Calculated properties

formula  space group  case  method  remark  result  measured
Sr2AsBr  R-3m  -  BEEF-vdW  -  K0 27 GPa  -
SrScAg2Ga2  P-3m1  -  DFT (r2SCAN)  -  density 6.093 g/cm^3; average distance from each atom to its closest neighbor 2.826 angstrom; lattice parameter a 4.543 angstrom; c 7.438 angstrom; avg. NN distance at the Ag site (7 neighbors) 2.807 angstrom  -
InB3N2As2  Cm  pressurized to 3 GPa  PET-MAD-S 1.6 (machine-learned potential)  -  average volume per atom 13 Å³ per atom  -
NaBaCoH6  F-43m  +3.38% shear, axes [110] and [001]  DFT (r2SCAN)  doubtful  conduction-band effective mass 0.99 m0  -
FePbTeO6  P-31c  -  DFT-PBEsol  -  magnetic moment per atom 0.2 Bohr magnetons per atom  -
Mn3SeO8  P2  -  DFT (r2SCAN)  not the ground state; doubtful: the average over energy may be far from the value at the Fermi level itself, and can even change the other way  density of states within about 0.4 eV of the Fermi energy 0.110 states/eV per atom  -
C4F6  R-3m  ε_biax = +3% in the (0001) plane, all other strains zero  HSE06+D3  -  average distance from each atom to its closest neighbor 1.312 angstrom; minimum first-shell distance around F 1.342 angstrom; distance from F to its farthest first-shell neighbor 1.342 angstrom  -
SbAs  Pmma  Pmma order with 67% unlike pairs  TM  -  calculated E_gap 0.0 eV  SbAs (R3m): band gap = 0 eV (metallic, no gap)